According to PET-MAD-S 1.6 (machine-learned potential), YB4 (space group P4/mbm) has an atomic volume of 10.2 Å3/atom. Experiment gives it a volume of 10.16 Å³/atom (diffraction). According to r2SCAN meta-GGA, Zr$_2$IrAuSn$_2$ (space group R3m) (remark: doubtful: it includes the strain energy of another functional's geometry) has an enthalpy of formation of -0.85 eV atom⁻¹. According to TPSS, Si$_3$Ge$_5$ (space group P1) (remark: doubtful: it includes the strain energy of another functional's geometry) has a mixing enthalpy (reference states: Si and Ge, both in space group Ia-3) of 30.08 meV atom⁻¹. According to HSE06@PBE, B$_3$P$_2$N (space group Cmc2$_1$) has a calculated maximum gap around the Fermi energy of 2.556 eV and a calculated HOMO-LUMO gap of 2.556 eV. According to DFT (PBEsol), N substituting for C in Ta3AlC2 (space group P63/mmc) (8.33% N) has an electronic DOS in a window of about ±0.4 eV centered on the Fermi energy of 0.216 states/eV per atom. According to DFT (PBEsol), a (10-10)-oriented film of AuCuSn$_2$ (ca. 7 Å thick) has a cell parameter a of 4.226 angstrom, a unit cell dimension b of 5.250 angstrom, an average nearest-neighbour interatomic distance of 2.638 angstrom and a vertical distance between the top and bottom atoms of 5.673 angstrom. At the r²SCAN+D3(BJ) level, the (11-20) facet of RbSrCO$_3$F (space group P-6m2) (5.3 Å thick) shows an ionization potential (IP) of 5.40 eV. According to DFT (PBEsol), the (010) surface of TiPdSi2 (space group P21/m) (7.0 Å film) has an E$_{surf}$ of 1.58 J/m^2. According to DFT (PBE), the (0 0 1) facet of iron (space group Fm-3m) (3.4 Å thick) (remark: doubtful) has an E$_{vac}$ − E$_F$ of 4.81 eV. In the lab, Fe (bcc, Im-3m) shows a work function of 4.68 eV (single crystal, (001) face). According to DFT (PBEsol), the (10-10) facet of Zr$_2$VN$_3$ (space group P-3m1) (8.1 Å thick) (remark: doubtful) has an electronic DOS in a window of about ±0.2 eV centered on the Fermi energy of 0.514 states/eV per atom. At the HSE06 hybrid DFT level, rock-salt calcium selenide shows a calculated E$_g$ of 3.00 eV. Experimentally, it has a band gap of 3.85 eV (NaCl structure, 2 K, indirect, X-Gamma). At the DFT (PBEsol) level, the neutral v$_{\mathrm{Zr}}$ defect in a sheet of HfZrO$_3$Te (24 atoms per supercell, pure elements as reference) (remark: doubtful) shows a defect formation energy of 3.83 eV. At the DFT (PBEsol) level, a (110) film of HfRu (about 9 Å thick, with Al for the outermost Hf) shows an E$_{vac}$ − E$_F$ of 4.66 eV. At the PBE+D3(BJ) level, Hf2SSeTe2 (space group P3m1) shows a cell parameter a of 3.697 angstrom and a cell length c of 13.14 angstrom. At the PBE+U level, Cu$_2$Ag$_2$SO (space group Cmm2) shows a directional harmonic mean hole mass ⟨1/m$_h$*⟩⁻¹ of 0.436 m0. According to DFT (PBE), BaNi$_2$As$_2$ (space group C2/m) has an electronic DOS in a window of about ±0.2 eV centered on the Fermi energy of 0.743 states/eV per atom.